- tetragonal lead sulfide (PbS) (I41/amd): r2SCAN+rVV10 (remark: without LO-TO splitting) highest optical phonon frequency at Γ 272 cm-1; vs experiment: PbS (Fm-3m): highest zone-centre phonon = 65 cm⁻¹ (at 300 K)
- tetragonal Th2PbBiPo2 (P-4m2): r2SCAN+rVV10 enthalpy of formation -0.88 eV/atom
- orthorhombic Cs2HfSe2S (Cmcm): r2SCAN+rVV10 calculated band-gap energy 1.95 eV
- orthorhombic DyCrB4 (Pbam): r²SCAN mean atomic volume 9.8 Å³ per atom
- orthorhombic lithium aluminum hydride (LiAlH4) (Cmmm): HSE06 calculated band-gap energy 3.57 eV
- Ba2InSbO6 (Fm-3m): r²SCAN mean atomic volume 14.2 Å³ per atom
- tetragonal Na2Li3Hg2Bi5 (I4mm): r2SCAN+rVV10 enthalpy of formation -0.32 eV/atom
- tetragonal Cs3MgI4Br (I4/mcm): r2SCAN+rVV10 mean atomic volume 44.8 Å³ per atom
- lithium niobite (LiNbO2): r2SCAN+rVV10 calculated Kane energy E_P of the lowest direct interband transition 3.04 eV
- CdZnV4O12 (P-1): r²SCAN net magnetization 0.00 μ_B/atom
- orthorhombic Sr3B2Se6 (Pnnm): r2SCAN+rVV10 net magnetization 0.00 μ_B/atom
- tetragonal PrThB4C4 (P4/m): r²SCAN enthalpy of formation -0.47 eV/atom
- hexagonal AlRhO3 (P63/mmc): r²SCAN energy relative to competing phases -19 meV per atom
- hexagonal Nd3AgSiS7 (P63): r2SCAN, of the electrons alone, at long wavelengths Δn 0.032, refractive index 2.613
- tetragonal Sr2Y5As5 (I4/mmm): r²SCAN enthalpy of formation -1.49 eV/atom
- tetragonal Co4BeGaSi2 (P4/mmm): r2SCAN, Reuss's bound at 300 K Reuss bulk modulus K_R at 300 K (r2SCAN) 213.6 GPa
- monoclinic hafnium tetrafluoride (HfF4) (C2/c): r²SCAN mean atomic volume 12.0 Å³ per atom; vs experiment: volume = 11.89 Å³/atom (diffraction)
- rhombohedral Cu2ZrBr6 (R-3): r2SCAN+D4 electron effective mass in the lightest direction 1.39 mₑ, electron effective mass in the heaviest direction 24.73 mₑ, electron density-of-states effective mass 6.43 mₑ, energy of the next band above the CBM at the same k-point, relative to the CBM 0.26 eV, smallest vertical gap to the next band up among states near the conduction band edge 0.12 eV, effective hole mass m_h* along the direction of smallest mass 1.69 mₑ
- ErCoSi2 (Cmcm): r2SCAN+rVV10 (remark: 4f moments left out) net magnetization 0.00 μ_B/atom
- LiBr3·2H2O (P1): HSE06 calculated band-gap energy 3.37 eV
- Ba4N2HCl (R-3m): r2SCAN+rVV10 maximum Brillouin figure of merit n⁷p²/(ρv) 1731.4 10⁻⁹ m² s/kg, pressure coefficient of the mean refractive index 19.44 10⁻³ per GPa, max. stress optical coefficient (SOC) 63.49 per TPa, highest AO figure of merit for longitudinal acoustic waves 31.4 10⁻¹⁵ s³/kg
- tetragonal SrFeAsH (P4/nmm): r²SCAN (remark: or more) hole effective mass in the heaviest direction 50 mₑ
- hexagonal Hg3AsS4Cl (P63mc), temperature: 300, bands: hse06, carriers: electrons, doping: 19: strained cells' levels (r2SCAN, without spin-orbit coupling) deformation potential Ξ of the conduction band 3.6 eV
- hexagonal Li2NiGe3 (P63/mmc): r2SCAN, from the optical spectrum free-carrier plasma energy 4.55 eV